Computed values

| Formula | Space group | Theory | V/N [Å³/atom] | lab value |
|---|---|---|---|---|
| SiO2 | #40 | r2SCAN | 15.1 | SiO2 (P3121): volume = 12.56 Å³/atom (diffraction) |